formula; space group; case; method; remark; result; experiment
Co8Zn2Al3; R3c; -; PBE; -; highest spin magnetic moment among all atomic sites 1.740 μ_B; -
NiI2; C2/m; -0.8% uniaxial strain along [100]; PBE; -; highest spin magnetic moment among all atomic sites 1.271 μ_B; unstrained NiI2 (C2/m): ordered moment = 1.6 μB (for Ni, 4.2 K)
Cr3 F10 Na1; Fdd2; -; r2SCAN; -; highest spin magnetic moment among all atomic sites 2.850 μ_B; -
B1 Mn5 Pd15; P4mm; -; PBE; -; highest spin magnetic moment among all atomic sites 4.120 μ_B; -
spinel cadmium chromium sulfide; -; -; revTPSS; -; highest spin magnetic moment among all atomic sites 2.971 μ_B; ordered moment = 3 μB (normal cubic spinel, single crystal, for Cr, 2 K, SQUID magnetometry)
ilmenite-type MnNiO3; -; -2.4% biaxial strain in the (11-20) plane; PBEsol; -; "highest spin magnetic moment among all atomic sites 2.397 μ_B; mean in-plane stress (negative in compression) -9.583 GPa"; unstrained MnNiO3 (R-3): ordered moment = 2.2 μB (for Mn, neutron diffraction)
CdCoO2; P-4m2; -; HSE06; not the ground state; highest spin magnetic moment among all atomic sites 2.667 μ_B; -
Ca1 O5 Sn1 V1; C2/c; -; PBE+U; -; highest spin magnetic moment among all atomic sites 1.020 μ_B; -
orthorhombic lanthanum chromite; -; spins alternating (010) planes; PBE; -; "highest spin magnetic moment among all atomic sites 2.286 μ_B; energy referenced to the state obtained from a ferromagnetic (FM) initial guess -37.87 meV per Cr atom"; LaCrO3 (Pnma): ordered moment = 2.49 μB (powder, for Cr, neutron diffraction)
Co1 F10 In2 Rb1; Pmma; -; PBE+U; -; highest spin magnetic moment among all atomic sites 3.250 μ_B; -
Cu1 La1 Nd1 O4; I4mm; -; PBEsol; -; highest spin magnetic moment among all atomic sites 2.647 μ_B; -
CuMnO2; P-1; on the lattice of NaMnO2; PBEsol; doubtful: the cells may differ in a second way, such as a distortion that only some of them made, so their differences needn't come from the stated change; highest spin magnetic moment among all atomic sites 3.766 μ_B; unstrained CuMnO2 (triclinic, magnetically ordered, P-1): ordered moment = 3.05 μB (powder, for Mn, earlier neutron diffraction)
cadmium chromium selenide (CdCr2Se4); Fd-3m; on the lattice of CuCr2Se4; PBEsol; -; highest spin magnetic moment among all atomic sites 2.953 μ_B; -
F2 Ge1 N2 V1; Pm; -; r2SCAN; -; highest spin magnetic moment among all atomic sites 0.837 μ_B; -
Ba1 Fe2 O6 Zr1; P4/mmm; -; HSE03; -; highest spin magnetic moment among all atomic sites 4.235 μ_B; -
In1 Ni2 Sc4 Zr2; Immm; -; PBE; -; highest spin magnetic moment among all atomic sites 0.000 μ_B; -
Cs1 Mo2 O8 V1; P-3m1; -; r2SCAN; -; highest spin magnetic moment among all atomic sites 1.686 μ_B; -
CaScMnO4; P212121; -; r2SCAN; -; highest spin magnetic moment among all atomic sites 3.680 μ_B; -
C2 Mn1 O6; P21/c; spins alternating (001) planes; LDA; -; highest spin magnetic moment among all atomic sites 2.498 μ_B; -
NdOBr; P4/nmm; -; HSEsol; not the ground state; highest spin magnetic moment among all atomic sites 2.842 μ_B; -
cubic CaVO3; Pm-3m; at 3 GPa; PBE; doubtful; highest spin magnetic moment among all atomic sites 0.303 μ_B; -
Ca2CoReO6; P21/c; -; PBE+U; -; highest spin magnetic moment among all atomic sites 2.660 μ_B; -
Mn1 O8 Tl1 W2; P2/c; -; PBE+U; -; highest spin magnetic moment among all atomic sites 4.590 μ_B; -
Gd1 In8 Mn4; I4/mmm; -; PBE+U; -; highest spin magnetic moment among all atomic sites 7.020 μ_B; -
Au2 F5 Ni1; Cmcm; -; r2SCAN; -; highest spin magnetic moment among all atomic sites 1.760 μ_B; -
CuGa2O4; Fd-3m; -; PBEsol; not the ground state; highest spin magnetic moment among all atomic sites 0.565 μ_B; -
FeInO2Cl2; -; sheet; HSEsol; -; highest spin magnetic moment among all atomic sites 4.203 μ_B; -
CaCuF4; I4/mcm; -; PBEsol; -; highest spin magnetic moment among all atomic sites 0.712 μ_B; -
nickel chloride (NiCl2); R-3m; on the lattice of NiBr2; LDA+U; -; highest spin magnetic moment among all atomic sites 1.649 μ_B; unstrained NiCl2 (R-3m): ordered moment = 2.11 μB (for Ni)
Li2 Mn1 N2; P-3m1; +1.5% uniaxial strain along [1-100], other dimensions held; HSE06; -; highest spin magnetic moment among all atomic sites 3.173 μ_B; -
B3 Co1 Cr2 Mo1; Cmcm; -; PBE; -; highest spin magnetic moment among all atomic sites 0.000 μ_B; -
K1 O6 Ta1 Ti2; P4mm; -; PBE; "not the ground state; doubtful"; highest spin magnetic moment among all atomic sites 1.225 μ_B; -